Co2Ag3Cu11 (space group No. 156), uniaxial strain ∥ [0001]: -2.4% by MACE-MPA-0 (machine-learned potential) -> E(ε) − E(0) 4.195 meV/atom, tension-positive uniaxial stress -4.264 GPa
spinel CdGa2O4 (space group No. 227) by HSE06@PBE -> computed band gap 3.24 eV; vs experiment: band gap 3.5 eV (powder, diffuse reflectance)
CoAgCu (space group No. 156) by GGA-PBEsol -> N(E) within ~0.4 eV of EF 0.847 states/eV per atom, largest atomic spin magnetic moment 1.640 μB
MnCuSb (space group F-43m) by GGA-PBE (remark: not the ground state) -> total magnetic moment per atom 1.50 Bohr magnetons per atom